DFT results

Formula & Symmetry & Case & experimental value & Method & Result \\
\hline
trigonal Co$_2$Ga$_2$Ge & P$\bar{3}$m1, no. 164 & - & - & DFT-r2SCAN & lattice constant a 3.952 angstrom; unit cell dimension c 4.908 angstrom; density 8.253 g/cm³; ⟨d$_{NN}$⟩ 2.402 angstrom \\
rhombohedral PtAuAg$_2$ & R$\bar{3}$m, no. 166 & +1.2% strain applied along the [0001] axis & - & DFT-r2SCAN & lattice constant a 2.831 angstrom; unit cell dimension c 28.98 angstrom; density 15.05 g/cm³; ⟨d$_{NN}$⟩ 2.831 angstrom; smallest first-neighbour distance of silver 2.831 angstrom; d$_{max}$ from Ag to its first coordination shell 2.962 angstrom \\
AsS & C2/c & at 3 GPa & AsS (red, monoclinic (realgar), P21/c) at ambient pressure: density = 3.51 g/cm³; AsS (C2/c): a = 9.958, b = 9.311, c = 8.867 Å (single crystal, single-crystal X-ray diffraction, on the paper's own axes) & HSE06+D3 & lattice constant a 9.589 angstrom; b-axis lattice constant 8.621 angstrom; unit cell dimension c 8.742 angstrom; density 4.046 g/cm³; ⟨d$_{NN}$⟩ 2.218 angstrom; smallest first-neighbour distance of sulfur 2.213 angstrom \\
Cr2Co5Ni & I4/mmm & - & - & DFT-r2SCAN & lattice constant a 4.936 angstrom; unit cell dimension c 7.475 angstrom; density 8.341 g/cm³; ⟨d$_{NN}$⟩ 2.468 angstrom \\
monoclinic Sc$_2$Mn$_2$Ga$_2$C & C2/m, no. 12 & - & - & DFT-r2SCAN & lattice constant a 10.40 angstrom; b-axis lattice constant 3.312 angstrom; unit cell dimension c 7.006 angstrom; density 5.779 g/cm³; ⟨d$_{NN}$⟩ 2.143 angstrom; conventional unit cell angle β 123.3 ° \\
PtAg & R-3m & +0.5% biaxial strain in the (0001) plane & - & DFT-r2SCAN & lattice constant a 2.811 angstrom; unit cell dimension c 28.30 angstrom; density 15.58 g/cm³; ⟨d$_{NN}$⟩ 2.811 angstrom; smallest first-neighbour distance of silver 2.811 angstrom; d$_{max}$ from Ag to its first coordination shell 2.899 angstrom \\
C10H18Br2N4S2Sn & P-1 & - & a = 8.641, b = 7.236, c = 7.337 Å (293 K, X-ray diffraction, on the paper's own axes) & r²SCAN+D3(BJ) & lattice constant a 6.948 angstrom; b-axis lattice constant 7.255 angstrom; unit cell dimension c 8.602 angstrom; density 2.155 g/cm³; ⟨d$_{NN}$⟩ 1.216 angstrom; smallest first-neighbour distance of bromine 2.358 angstrom \\
PbGe3SSe3 & Cm & -1.5% uniaxial strain along [010] & - & DFT-HSE06 & lattice constant a 14.57 angstrom; b-axis lattice constant 3.919 angstrom; unit cell dimension c 6.960 angstrom; density 5.889 g/cm³; ⟨d$_{NN}$⟩ 2.627 angstrom; smallest first-neighbour distance of selenium 2.567 angstrom \\